First-principles data

With r²SCAN+U with independent particles and r²SCAN+U's gap, we obtain for T′-neodymium copper oxide (I4/mmm) (r2SCAN+U relaxed structure) an optical permittivity ε_opt of 5.67.
With vdW-DF2, we obtain for hcp Ho (P63/mmc) an elastic stiffness coefficient c33 of 84.0 GPa, an elastic stiffness coefficient c44 of 25.1 GPa and an elastic stiffness coefficient c66 of 25.5 GPa. In the lab, it shows a C33 of 79.6 GPa (single crystal) and a C44 of 25.9 GPa (single crystal).
With optB86b-vdW, we obtain for EuVO4 (I41/amd) a formation energy from the elements of -2.90 eV atom⁻¹.
Calculations on wurtzite magnesium telluride with PBE0 yield a cell length a of 4.583 Å and a cell length c of 7.430 Å. When it is measured, a = 4.54, c = 7.395 Å.
Calculations on manganese bismuth telluride (Bi₂MnTe₄) (R3̄m) with revTPSS yield a μ_spin(Mn) of 4.29 μ_B. When Bi2MnTe4 (R-3m) is measured, the ordered moment is 4.04 μB (for Mn, 10 K, neutron powder diffraction).
With LAK, we obtain for manganic oxide (Mn₂O₃) (Pbca) a cell length a of 9.515 Å, a cell parameter along the b axis of 9.521 Å and a cell length c of 9.484 Å. Measurements on it find a = 9.405, b = 9.423, c = 9.416 Å (diffraction, on the paper's own axes).
Calculations on hcp zinc metal with PET-OMAD, harmonic, on a structure that the potential relaxed and DFT didn't (remark: without LO-TO splitting) yield a highest-frequency Γ mode without LO–TO splitting of 159 cm⁻¹. Experiment gives it a highest zone-centre phonon of 4.57 THz (hcp, 80 K, Γ3+ mode).
Calculations on CsCl-type caesium auride with r²SCAN+rVV10 yield a cohesive energy per atom of 2.61 eV atom⁻¹.
Calculations on graphite (C) (P63/mmc) with SCAN yield a cell volume per atom of 9.1 Å³ per atom. As measured, it has a volume of 8.82 Å³/atom (diffraction).
Calculations on C15 ZrV₂ with RPBE yield a cell volume per atom of 17.0 Å³ per atom. Experiment gives it a volume of 17.23 Å³/atom (diffraction).
With r²SCANh, we obtain for chromic chloride (CrCl₃) (C2/m) a magnetic moment per atom of 0.75 μB per atom. In the lab, CrCl3 (rhombohedral low-temperature phase, R-3) shows a saturation moment per atom of 0.75 μB (in a saturating field, 2 K, magnetization).
With rev-vdW-DF2, we obtain for hexagonal yttrium disilicide a cell length a of 4.093 Å and a cell length c of 3.931 Å. Measurements on it find a = 3.83, c = 4.14 Å (diffraction).
With HSE, we obtain for RbTbSe₂ (R3̄m) a cell volume per atom of 30.9 Å³ per atom. When it is measured, the volume is 30.37 Å³/atom (153 K, diffraction).
Calculations on Cs₄Ge(P₂Se₆)₂ (Pca2₁) with B3LYP (remark: it relaxed far from the starting structure) yield a theoretical minimum direct band gap of 2.74 eV.
With HISS, we obtain for nickel(II) niobate (NiNb₂O₆) (Pbcn) (r2SCAN+U relaxed structure) a theoretical band gap Eg of 4.96 eV. As measured, it has a band gap of 2.2 eV (columbite-type orthorhombic).
With PBEsol, harmonic, on the crystal relaxed again in that, we obtain for terbium(III) phosphate (TbPO₄) (I4₁/amd) (remark: without LO-TO splitting) a highest-frequency Γ mode without LO–TO splitting of 1035 cm⁻¹. In the lab, TbPO4 (I41/amd) shows a highest zone-centre phonon of 1048 cm⁻¹ (295 K, micro-Raman).
Calculations on hexagonal WC (P-6m2) with AM05 yield a polycrystalline shear modulus G of 299 GPa, an isotropic modulus of elasticity E of 724 GPa, an isotropic Poisson ratio ν of 0.209, an elastic stiffness coefficient c11 of 744 GPa, an elastic stiffness coefficient c12 of 251 GPa and an elastic stiffness coefficient c13 of 191 GPa. In the lab, it shows a shear modulus of 270 GPa (ceramic, typical value), a Young's modulus of 720 GPa (hexagonal), a Poisson's ratio of 0.22 (hexagonal), a C11 of 720 GPa (single crystal, ultrasonic pulse-echo), a C12 of 254 GPa (single crystal, ultrasonic pulse-echo) and a C13 of 267 GPa (single crystal).
Calculations on geikielite (magnesium titanium trioxide) with BLYP yield a cell length a of 5.128 Å and a cell length c of 14.165 Å. Experimentally, it has a = 5.086 Å (geikielite).
With HSE, we obtain for potassium hexaboride (KB₆) (Pm3̄m) a cell volume per atom of 10.6 Å³ per atom.
Calculations on cadmium orthosilicate (Cd₂SiO₄) (Fddd) with r²SCAN+rVV10 yield a cohesive energy per atom of 4.81 eV atom⁻¹.
With vdW-DF2, we obtain for Co₂MnSn (Fm3̄m) a μ_spin(Co) of 1.00 μ_B and a μ_spin(Mn) of 3.20 μ_B. When Co2MnSn (Fm-3m) is measured, the ordered moment is 0.75 μB (L2_1, for Co) and the ordered moment is 4 μB (L2_1, for Mn).
Calculations on cubic strontium titanium trioxide with GGA-PBEsol yield a cell length a of 3.892 Å. Experiment gives SrTiO3 (Pm-3m) a = 3.913 Å (powder X-ray diffraction).
With r²SCAN0, we obtain for AgBiP2Se6 (R-3) a theoretical minimum direct band gap of 3.13 eV. In experiments on it, the smallest direct gap is 1.67 eV (at 20 K, by thermoreflectance, on a thin flake).
With G₀W₀@r²SCAN, we obtain for chalcopyrite AgAlS2 (I-42d) (on the r2SCAN structure) a theoretical band gap Eg of 3.44 eV. Measurements on it find a band gap of 3.13 eV (chalcopyrite).
With vdW-DF-cx, we obtain for Cs₂HgSe₂ (Pbam) a formation energy from the elements of -0.91 eV atom⁻¹.
Calculations on Ga₄SnSe₇ (Pc) with AM05 yield a cell volume per atom of 27.0 Å³ per atom. When it is measured, the volume is 26.25 Å³/atom (293 K, diffraction).
With vdW-DF2, we obtain for spinel zinc chromite a μ_spin(Cr) of 2.38 μ_B.
Calculations on TlCr₅Se₈ (C2/m) with vdW-DF-cx yield a μ_spin(Cr) of 2.66 μ_B.
Calculations on rocksalt hafnium(IV) carbide (using the r²SCAN-relaxed structure) with RPA yield a formation energy from the elements of -1.04 eV atom⁻¹. In the lab, it shows a formation enthalpy of -55 kcal/mol (cubic face-centered).
Calculations on alpha-Bi2O2(SeO3) (Aem2) with r²SCAN, corrected for spin-orbit coupling yield a formation energy from the elements of -1.08 eV atom⁻¹. In experiments on Bi2O2(SeO3) (Aem2), the formation enthalpy is -959.49 kJ/mol (298.15 K, determinations scatter widely, none recommended, calorimetry).
Calculations on wolframite-type nickel tungsten oxide with revPBE+D3 (remark: D3 may have made this false) yield an optical permittivity ε_opt of 8.23.
With RPBE, we obtain for Ce7Ni3 (P63mc) a magnetic moment per atom of 0.31 μB per atom.